Calculated properties

Within BEEF-vdW, RhCuPt3 (I4mm) is found to have an E_form of 0.00 eV per atom.
C5H5N3O (P-1) was studied in SevenNet-0+D3(BJ) (machine-learned potential) (remark: doubtful: it relaxed to a cell whose proportions differ from the given one's by over 8%), where its E_form equals -0.26 eV per atom.
Tl3SbBr6 (Fm-3m) was studied in GGA-PBEsol, where its E_form equals -0.75 eV per atom.
Within HSE06, Pb2NbO4 (I4/mmm) (remark: doubtful: it includes the strain energy of another functional's geometry) is found to have an E_form of -1.68 eV per atom.
Nb2Mn3Pd (P63/mmc) was studied in PET-OMat-S (machine-learned potential), where its E_form equals -0.15 eV per atom.
Within BEEF-vdW, Nb4Ru5Ag (C2/m) is found to have an E_form of -0.11 eV per atom.
WSi3C4 (R3m) was studied in HSE06 (remark: doubtful: it includes the strain energy of another functional's geometry), where its E_form equals 0.04 eV per atom.
Within PET-OMat-S (machine-learned potential), Mn8V3CrIr4 (Pm-3m) is found to have an E_form of -0.21 eV per atom.
Within PBE+U, Sr3Ru2FeO9 (Cmcm) is found to have an E_form of -2.29 eV per atom.
Within GGA-PBEsol, WPt4Ir3 (I4/mmm) is found to have an E_form of -0.06 eV per atom.
Ti4Mn3Rh (P4/mmm) was studied in GGA-PBEsol, where its E_form equals -0.47 eV per atom.
Within HSE06, Gd3MgCd12 (P-6m2) (remark: doubtful: it includes the strain energy of another functional's geometry) is found to have an E_form of -0.21 eV per atom.
Within GGA-PBEsol, Zr5MnSb3 (P63/mcm) (spins ferromagnetic) is found to have an E_form of -0.64 eV per atom.
MgSc2CSn (P4/mmm) was studied in HSE06 (remark: doubtful: it includes the strain energy of another functional's geometry), where its E_form equals -0.68 eV per atom.
Ca4As2ClI (R3m) (R3m order with 10% unlike pairs) was studied in r²SCAN, where its E_form equals -1.51 eV per atom.
Within PET-OMat-S (machine-learned potential), Zr3RuSi3 (C2/m) is found to have an E_form of -0.92 eV per atom.
Ru4AgPt3Al8 (I4/mmm) was studied in GGA-PBEsol, where its E_form equals -0.79 eV per atom.
Mo3CoNi2Si3 (P3m1) was studied in RPA@r2SCAN, where its E_form equals 0.14 eV per atom.
BaSrTiSe4 (P21/m) was studied in SevenNet-0 (machine-learned potential), where its E_form equals -1.69 eV per atom.
Within vdW-DF2, Sn2HfH8 (C2/m) (remark: doubtful: it includes the strain energy of another functional's geometry) is found to have an E_form of 0.17 eV per atom.
AlSiSb (P-3m1) was studied in r2SCAN+rVV10 (remark: doubtful: it includes the strain energy of another functional's geometry), where its E_form equals 0.07 eV per atom.
Within HSE06, Zr2Fe2Cu (C2/c) is found to have an E_form of 0.49 eV per atom.
Sc4IrCu2Zn (R-3m) was studied in HSE06, where its E_form equals -0.58 eV per atom.
Within r2SCAN+rVV10, Co5Ir (P4/mmm) (remark: doubtful: it includes the strain energy of another functional's geometry) is found to have an E_form of 0.03 eV per atom.
Within HSE06+D3(BJ), HfZr2S3Se3 (R3) (remark: doubtful: it includes the strain energy of another functional's geometry) is found to have an E_form of -1.69 eV per atom.
Within r²SCAN, ZnIrF6 (R-3) is found to have an E_form of -2.00 eV per atom.
Within r²SCAN, Co2FeSi (Fm-3m) is found to have an E_form of -0.43 eV per atom. When it is measured, the formation enthalpy is -154 kJ/mol (powder, 298 K, high-temperature direct synthesis calorimetry).
Within GGA-PBEsol, Ni3AlS4 (I-42m) is found to have an E_form of -0.57 eV per atom.
Co7Ga (I4/mmm) was studied in HSE06 (remark: doubtful), where its E_form equals -0.20 eV per atom.
Within optB86b-vdW, L12 Cu3Ag (Pm-3m) is found to have an E_form of 0.08 eV per atom.
Within MACE-MPA-0 (machine-learned potential), UAg2Si2 (I4/mmm) is found to have an E_form of -0.07 eV per atom.
La2PdCuO6 (R-3) was studied in SevenNet-l3i5 (machine-learned potential), where its E_form equals -1.98 eV per atom.